Simulation summary

When LiNbO3 in C2/m is calculated with DFT (PBEsol) (remark: doubtful: it includes the strain energy of another functional's geometry), the E_f is -2.5 eV per atom. Measurements on LiNbO3 (hexagonal, R3c) find a formation enthalpy of -1365.2 kJ/mol (298 K). We ran DFT (PBEsol) on tetragonal Ti4IrPd3 intermetallic in P4/mmm and found that its E_f is -0.6 eV per atom. When hexagonal nickel silicide NiSi in P6_3/mmc is calculated with DFT (PBE), the E_f is -0.4 eV per atom. As measured, NiSi (Pnma) has a formation enthalpy of -86.3 kJ/mol, or -0.447 eV/atom. When rhombohedral Li2CdSnGa2 intermetallic in R3m is calculated with DFT (PBE), the E_f is -0.2 eV per atom. We ran rSCAN on monoclinic indium gallium aluminum antimonide InGa2AlSb4 in Cm (remark: doubtful: it includes the strain energy of another functional's geometry) and found that its E_f is -0.2 eV per atom. We ran PBE+U on hexagonal rubidium manganese nickel fluoride Rb3Mn2NiF9 in P6_3/mmc and found that its E_f is -2.9 eV per atom. We ran DFT-LDA on the gallium phosphide GaP (remark: doubtful: it includes the strain energy of another functional's geometry) and found that its E_f is -0.4 eV per atom. When it is measured, the formation enthalpy is -102.5 kJ/mol (zincblende, 300 K). When monoclinic indium scandium aluminum sulfide InScAl2S6 in Cm is calculated with DFT-LDA (remark: doubtful: it includes the strain energy of another functional's geometry), the E_f is -1.2 eV per atom. We ran PET-OMat-S (machine-learned potential) on orthorhombic Sn2SiGeTe8 in Pmmm and found that its E_f is 0.2 eV per atom. We ran DFT (PBEsol) on orthorhombic silver lithium sulfide AgLiS in Pnma and found that its E_f is -0.6 eV per atom. When c-HfO2 is calculated with DFT (PBE) (remark: doubtful), the E_f is -3.4 eV per atom. As measured, HfO2 (phase not stated) has a formation enthalpy of -273.6 kcal/mol (298.15 K, combustion calorimetry). When tetragonal calcium scandium vanadium oxide Ca2ScVO6 in I4/m is calculated with DFT (PBE) (remark: doubtful: it includes the strain energy of another functional's geometry), the E_f is -2.9 eV per atom. When trigonal hafnium molybdenum selenide HfMo2Se6 in P-3m1 is calculated with rev-vdW-DF2, the E_f is -0.7 eV per atom. We ran DFT (PBEsol) on hexagonal antiperovskite SbBa3N in P63/mmc and found that its E_f is -1.0 eV per atom. We ran rSCAN on InGaAl4N6 in Cm (remark: doubtful: it includes the strain energy of another functional's geometry) and found that its E_f is -1.2 eV per atom. We ran PBE+D3(BJ) on W2Nb2SSe7 in P3m1 and found that its E_f is -0.7 eV per atom. We ran DFT (PBEsol) on orthorhombic perovskite NaMgF3 and found that its E_f is -3.2 eV per atom. Measurements on it find a formation enthalpy of -1716 kJ/mol, or -3.557 eV/atom (298 K). When cubic sodium copper oxide NaCuO in F-43m is calculated with SevenNet-0 (machine-learned potential), the E_f is -0.5 eV per atom. We ran MACE-MPA-0 (machine-learned potential) on MgAl2O4 in Cmcm and found that its E_f is -3.0 eV per atom. Experimentally, MgAl2O4 (spinel, Fd-3m) has a formation enthalpy of -2303.6 kJ/mol, or -3.4107 eV/atom (298 K). When monoclinic indium aluminum phosphide InAlP2 in Cm is calculated with r²SCAN+rVV10, the E_f is -0.5 eV per atom. When cubic Cr3Ga intermetallic in Pm-3n is calculated with r2SCAN meta-GGA, the E_f is 0.1 eV per atom. As measured, it has a formation enthalpy of -47.1 kJ/mol (give or take 0.019, by high-temperature direct synthesis calorimetry). When tetragonal lead titanium tin oxide Pb2TiSnO6 in I4mm is calculated with DFT (PBE) (remark: doubtful: it includes the strain energy of another functional's geometry), the E_f is -1.9 eV per atom. When rhombohedral AgCoAsCl in R3m is calculated with DFT (PBE), the E_f is -0.1 eV per atom. When Hf2Pd in I4/mmm is calculated with RPBE, the E_f is -0.5 eV per atom.